Simulation summary

Hf2SrPbO6 (Pmm2)
functional: PBE
remark: doubtful
CBM effective mass: 1.08 m_e

Cu2Ni (Fm-3m)
functional: PBEsol
unit-cell parameter a: 5.382 Å
density: 7.915 g/cc
average nearest-neighbor distance: 2.330 Å

IrAsI, sheet, +3% biaxial strain in its plane
functional: r2SCAN
remark: doubtful
vacuum work function: 4.23 eV

InCd3 (Pm-3m)
functional: PBE
wavenumber of the lowest-lying optical phonon at the Brillouin zone centre (negative if imaginary): 51.80 cm⁻¹

Ni3PtGeSi3 (Pm), (001) biaxial strain, ε = +1.5%
functional: PBEsol
first-shell Pt bond distance (max.): 2.826 Å
out-of-plane strain normal to (001): -1.628 %

Ga3P2Sb (P3m1)
functional: PBE
mean density of states in a window of roughly ±0.2 eV centred on EF: 0.028 states/eV per atom

Nb2AsP (Imm2), +0.5% biaxial strain in the (001) plane
functional: PET-MAD-S 1.6 (machine-learned potential)
energy difference ΔE with respect to the unstrained lattice: 0.751 meV/atom
average in-plane stress (σxx + σyy)/2 (tensile > 0): 1.431 GPa

ordered Mg0.75Zn0.25S0.75Se0.25 (Pmm2), ε_biax = -3% in the (001) plane, all other strains zero
functional: PBEsol
energy difference ΔE with respect to the unstrained lattice: 17.59 meV/atom
average in-plane stress (σxx + σyy)/2 (tensile > 0): -4.339 GPa

orthorhombic PtSi, uniaxially strained by +1.5% along [100]
functional: WC
mean density of states in a window of roughly ±0.2 eV centred on EF: 0.237 states/eV per atom

CuInO2 (P4mm)
functional: PBE+D3(BJ)
atomic volume: 12.1 Å³ per atom
observed: CuInO2 (R-3m): volume = 13.60 Å³/atom (diffraction)

VNb5Ta2N8 (P3m1), external pressure of 9 GPa
functional: r2SCAN
unit-cell parameter a: 3.098 Å
unit-cell parameter c: 23.69 Å
density: 8.344 g/cc
average nearest-neighbor distance: 1.936 Å
shortest V–X distance (X in the first shell): 1.831 Å
first-shell V bond distance (max.): 1.896 Å

NiLa2O4 (Fmmm), applied [001]–[110] shear of +2.25%
functional: MACE-MPA-0 (machine-learned potential)
shear stress τ: 1.673 GPa

KLaO2 (P63/mmc), external pressure of 1 GPa
functional: SevenNet-0 (machine-learned potential)
atomic volume: 22.0 Å³ per atom
observed: KLaO2 (R-3m) at ambient pressure: volume = 18.49 Å³/atom (diffraction)

Al3P2As (P3m1)
functional: GW (G₀W₀@LDA)
calculated minimum vertical band gap: 2.851 eV

Bi2SSeTe, free-standing 2D crystal
functional: PBE
unit-cell parameter a: 4.234 Å
average nearest-neighbor distance: 2.918 Å
out-of-plane distance between the outermost atoms: 7.180 Å

smithsonite (ZnCO3) (R-3c)
functional: optB88-vdW
directionally averaged hole effective mass (harmonic mean): 1.713 m_e

orthorhombic perovskite TiBaO3, ε_biax = +3% in the (001) plane, all other strains zero
functional: PBEsol
average nearest-neighbor distance: 2.069 Å
shortest Ba–X distance (X in the first shell): 2.738 Å
first-shell Ba bond distance (max.): 2.934 Å

SnSi4C3Ge2 (I-4m2)
functional: SCAN
mean density of states in a window of roughly ±0.2 eV centred on EF: 0.107 states/eV per atom

ordered CsSn0.5Ge0.5Cl3 (P4/mmm)
functional: WC
remark: doubtful: the gap is so narrow that the bands may be inverted
directionally averaged hole effective mass (harmonic mean): 0.043 m_e

PdPtFe2 (Cmmm), external pressure of 2 GPa
functional: PBEsol
magnetic moment: 1.61 μB/atom

NbW2ReS8 (Pmm2)
functional: LDA
directionally averaged hole effective mass (harmonic mean): 0.740 m_e

Ge2SiN4 (Cc), (001) biaxial strain, ε = -1%
functional: PBE+D3
remark: doubtful
directionally averaged hole effective mass (harmonic mean): 1.395 m_e

ordered Ta0.5Nb0.5P (Imm2), (100) biaxial strain, ε = +1%
functional: PBE
energy difference ΔE with respect to the unstrained lattice: 3.197 meV/atom
average in-plane stress (σxx + σyy)/2 (tensile > 0): 3.090 GPa

ordered MoS0.5Se1.5 (Imm2), (010) biaxial strain, ε = +1%
functional: LDA
atomic volume: 19.3 Å³ per atom

gamma-MgH2 (Pbcn), +2% biaxial strain in the (001) plane, other dimensions held
functional: HSE06
calculated minimum vertical band gap: 4.809 eV

1T-RhTe2 (P-3m1)
functional: PET-MAD-S 1.6 (machine-learned potential)
remark: without LO-TO splitting
maximum zone-center phonon frequency (no LO-TO splitting): 178 cm⁻¹

SrPbTi2O6 (I-42m), +3% biaxial strain in the (001) plane
functional: PET-OMAD-S (machine-learned potential)
energy difference ΔE with respect to the unstrained lattice: 19.06 meV/atom
average in-plane stress (σxx + σyy)/2 (tensile > 0): 8.570 GPa

Mg2AsTe2 (P63/mmc), external pressure of 6 GPa
functional: PBEsol
mean density of states in a window of roughly ±0.2 eV centred on EF: 0.630 states/eV per atom

L12 Ni3Ge (Pm-3m)
functional: r2SCAN+rVV10
B0: 222 GPa

33R-SiC (R3m)
functional: PBE
enthalpy of formation: -0.27 eV atom⁻¹
observed: SiC (β, cubic, F-43m): formation enthalpy = -65 kJ/mol (298 K)

ZnSe, ε_biax = +3% in the (001) plane, all other strains zero
functional: MACE-MPA-0 (machine-learned potential)
remark: without LO-TO splitting
maximum zone-center phonon frequency (no LO-TO splitting): 171 cm⁻¹
observed: unstrained ZnSe (zincblende, F-43m): highest zone-centre phonon = 207 cm⁻¹ (Raman scattering)

PdPt7GeSi7 (Pm), (001) biaxial strain, ε = +3%
functional: PET-MAD-S 1.6 (machine-learned potential)
energy difference ΔE with respect to the unstrained lattice: 17.39 meV/atom
average in-plane stress (σxx + σyy)/2 (tensile > 0): 5.632 GPa